DFT results

Formula & Space group & Case & Theory & Remark & E_vac − E_VBM [eV] & experiment \\
\hline
WS2 (tungsten sulfide) & P6_3/mmc & ultrathin sheet, 2 layers & PBE+D3(BJ) & - & 5.25 & WS2 (R3m): ionisation energy 5.74 eV (film, 1 layer) \\
Li3Ga2AlO6 (lithium gallium aluminum oxide) & C2/m & (010) facet, 4.3 Å film & PBE+D3(BJ) & - & 5.23 & - \\
ZnTe (zinc telluride) & - & (110) surface slab, about 9 Å thick, with S for the outermost Te & DFT-PBE & - & 5.47 & - \\
rock-salt NaBr & Fm-3m & (110) surface, 6.4 Å film & PBE+D4 & - & 5.75 & - \\
GeS & R3m & sheet, 2 layers & DFT (LDA) & doubtful & 6.28 & GeS (orthorhombic (GeS-type, Pnma)): ionisation energy 5.7 eV (photoemission) \\
LiBeAs (lithium beryllium arsenide) & P4/nmm & (100) facet, 11.2 Å film & DFT-PBEsol & - & 4.16 & - \\
GeTe & - & (11-20) surface slab, about 8 Å thick, with Sn for the outermost Ge & DFT-PBE & - & 4.04 & - \\
CdSnTe2 (cadmium tin telluride) & R-3m & (11-20) facet, 8.9 Å film & optB86b-vdW & - & 4.76 & - \\
ordered W0.5Mo0.5STe & Cm & ultrathin sheet, 1 layer & PBE+D3(BJ) & doubtful & 4.42 & - \\
HfPt3S3Te2Se3 & - & ultrathin sheet & DFT-HSE06 & doubtful & 5.33 & - \\
BiSbSeS2 & - & ultrathin sheet & DFT-PBEsol & - & 6.02 & - \\
GeSiO4 & P21/c & (010) surface, 10.9 Å film & r2SCAN+D3(BJ)-ATM & - & 8.81 & - \\
MgHgZnTe3 (magnesium mercury zinc telluride) & P3m1 & (11-20) facet, 4.5 Å film & DFT-HSE06 & - & 5.87 & - \\
Si3H & - & ultrathin sheet & vdW-DF2 & - & 5.13 & - \\
ZrTiO4 & Pmn21 & (100) surface, 7.8 Å film & PW91 & - & 7.40 & - \\
MgO & - & (110) film, about 8 Å thick, with Cd for the outermost Mg & DFT (LDA) & - & 5.66 & - \\